Calculated properties

crystal & symmetry & system & experiment & method & result \\
\hline
BiPbAu$_4$ & I$\bar{4}$m2 & point defect Sb$_{Bi}$, 1-in-4 doping, with -0.8% equibiaxial strain parallel to (001) & - & GGA-PBE & lattice parameter a 5.697 angstrom; cell length c 8.120 angstrom; average nearest-neighbor distance at the 16-coordinate dopant site 3.374 angstrom; change in average atomic volume -0.331 % \\
Pb4S3Se & R-3m & As substituting for Se, 1 in 4 & - & GGA-PBEsol & lattice parameter a 4.184 angstrom; cell length c 41.14 angstrom; average nearest-neighbor distance at the 6-coordinate dopant site 2.945 angstrom; change in average atomic volume -0.962 % \\
GaAl5As6 & Cm & Si substituting for As (site 2 of 6), 1 in 18 & - & GGA-PBE & lattice parameter a 15.06 angstrom; b-axis lattice constant 4.048 angstrom; cell length c 9.675 angstrom; average nearest-neighbor distance at the 4-coordinate dopant site 2.436 angstrom; change in average atomic volume 0.038 % \\
F$_{2}$LuSe$_{2}$Y & R$\bar{3}$m, #166 & $\mathrm{Zr_{Lu}}$ defect, 1-in-4 replacement & - & GGA-PBE & lattice parameter a 4.003 angstrom; cell length c 26.79 angstrom; average nearest-neighbor distance at the 6-coordinate dopant site 2.743 angstrom; change in average atomic volume -1.563 % \\
cotunnite (PbCl$_2$) & Pnma & point defect Sn$_{Pb}$, substituted fraction x = 1/8 & - & GGA-PBEsol & lattice parameter a 7.554 angstrom; b-axis lattice constant 4.467 angstrom; cell length c 9.071 angstrom; average nearest-neighbor distance at the 7-coordinate dopant site 2.925 angstrom; change in average atomic volume -0.151 % \\
Ni$_5$CoFeMn & P4/mmm & point defect Zn$_{Mn}$, substituted fraction x = 1/4 & - & GGA-PBEsol & lattice parameter a 3.487 angstrom; cell length c 7.039 angstrom; average nearest-neighbor distance at the 12-coordinate dopant site 2.495 angstrom; change in average atomic volume -0.036 % \\
ThB$_2$C & R$\bar{3}$m & point defect O$_{B}$, substituted fraction x = 1/12 & - & r²SCAN & lattice parameter a 6.741 angstrom; cell length c 11.58 angstrom; mean dopant–nearest-neighbour distance 1.473 angstrom; change in average atomic volume 1.855 % \\
beta-tridymite SiO$_2$ & P6$_3$/mmc & - & a = 5.01, c = 8.18 Å (α-tridymite, hexagonal cell), density 2.2 g/cm³ (high tridymite, high-temperature form) & GGA-PBEsol & lattice parameter a 5.259 angstrom; cell length c 8.583 angstrom; density ρ 1.941 g/cm^3; nearest-neighbor distance averaged over all atoms 1.610 angstrom; avg. distance from Si to its 4 NNs 1.610 angstrom \\
Ge & - & - & a = 5.657 Å (single crystal, p-type, net acceptors 3e16 cm-3), density 5.32 g/cm³ (α) & LDA & lattice parameter a 5.631 angstrom; density ρ 5.403 g/cm^3; nearest-neighbor distance averaged over all atoms 2.438 angstrom; smallest separation between two non-hydrogen atoms 2.438 angstrom \\
2H-BaCoO3 & P63/mmc & - & a = 5.645, c = 4.752 Å (powder) & GGA-PBEsol & lattice parameter a 5.626 angstrom; cell length c 4.703 angstrom \\
Al6PAs3Sb2 & Pmm2 & - & - & LDA & lattice parameter a 4.089 angstrom; b-axis lattice constant 4.089 angstrom; cell length c 17.24 angstrom \\
W4Mo & R-3m & - & - & GGA-PBEsol & lattice parameter a 4.453 angstrom; cell length c 13.65 angstrom; density ρ 17.67 g/cm^3; nearest-neighbor distance averaged over all atoms 2.727 angstrom; closest atom–atom distance 2.727 angstrom \\
InSc$_3$N$_4$ & I4/mmm & - & - & GGA-PBEsol & lattice parameter a 4.511 angstrom; cell length c 9.057 angstrom \\
YPtBi & R3m & Zn substituting for Pt, under -1.5% of biaxial strain in the (111) plane, 12.5% Zn & - & GGA-PBEsol & lattice parameter a 4.631 angstrom; cell length c 11.76 angstrom; average nearest-neighbor distance at the 8-coordinate dopant site 2.905 angstrom; change in average atomic volume 0.949 % \\
AlYLa$_2$O$_6$ & R$\bar{3}$ & point defect N$_{O}$, 8.33% N-doped & - & GGA-PBE & lattice parameter a 5.823 angstrom; cell length c 13.80 angstrom; mean dopant–nearest-neighbour distance 2.015 angstrom; change in average atomic volume 0.961 % \\
GaSc$_2$N$_3$ & I4/mmm & point defect Zr$_{Ga}$, substituted fraction x = 1/5 & - & GGA-PBEsol & lattice parameter a 3.139 angstrom; cell length c 13.21 angstrom; average nearest-neighbor distance at the 6-coordinate dopant site 2.218 angstrom; change in average atomic volume 1.279 % \\
RhAl2 & Fm-3m & - & - & r²SCAN & lattice parameter a 5.826 angstrom \\
tetragonal SrC$_2$ & I4/mmm & - & a = 4.11, c = 6.68 Å (tetragonal) & GGA-PBE & lattice parameter a 4.118 angstrom; cell length c 6.806 angstrom \\
tetragonal SrTiO3 & I4/mcm & Sc substituting for Ti, 1 in 8 & - & GGA-PBEsol & lattice parameter a 5.530 angstrom; cell length c 7.861 angstrom; average nearest-neighbor distance at the 6-coordinate dopant site 2.049 angstrom; change in average atomic volume 1.838 % \\
hexagonal MoP & - & -0.8% biaxial strain in the (0001) plane & unstrained MoP (WC type, hexagonal, P-6m2): a = 3.23, c = 3.207 Å & GGA-PBE & lattice parameter a 3.215 angstrom; cell length c 3.208 angstrom \\
NiCo$_4$Si$_{10}$ & C2/m & - & - & LDA & lattice parameter a 6.467 angstrom; b-axis lattice constant 3.733 angstrom; cell length c 15.41 angstrom \\
zinc-blende GaP & F-43m & Pb substituting for Ga, 1 in 16 & - & GGA-PBE & lattice parameter a 5.561 angstrom; average nearest-neighbor distance at the 4-coordinate dopant site 2.677 angstrom; change in average atomic volume 3.067 % \\
CuLaO$_3$ & R$\bar{3}$c & - & a = 5.499, c = 13.217 Å (trigonal) & GGA-PBEsol & lattice parameter a 5.477 angstrom; cell length c 13.05 angstrom; density ρ 7.360 g/cm^3; nearest-neighbor distance averaged over all atoms 2.042 angstrom; closest atom–atom distance 1.941 angstrom \\
Bi1 Ge1 Sb1 Te4 & - & two-dimensional (2D) nanosheet & - & LDA & lattice parameter a 4.199 angstrom; geometric thickness (center to center of the outermost atoms) 10.97 angstrom \\